Simulation summary

crystal	space group	case	functional	remark	result	measured
beta-Y₂Si₂O₇	No. 12	-	r2SCAN+D3(BJ)-ATM	-	volume 13.0 Å³ per atom	volume = 12.91 Å³/atom (100 K, diffraction)
ScMgNO	No. 123	at 3 GPa	PBEsol on HSE06 bands + spin-orbit coupling	doubtful	electron mobility at 300 K (mean over directions) 528.6 cm²/(V s); electron mobility at 300 K (in the basal plane) 767.2 cm²/(V s); electron mobility at 300 K (along c) 51.42 cm²/(V s); hole mobility at 300 K (mean over directions) 340.7 cm²/(V s); hole mobility at 300 K (in the basal plane) 490.1 cm²/(V s); hole mobility at 300 K (along c) 41.88 cm²/(V s)	-
delta-AuSn	P63/mmc	+1.2% biaxial strain in the (0001) plane	PBEsol	-	lowest optical phonon at the zone centre (negative if imaginary) 47.76 cm⁻¹	-
Li₃H₃ICl₂Br₃	No. 8	-	PET-OMat-S (machine-learned potential)	-	volume 25.3 Å³ per atom	-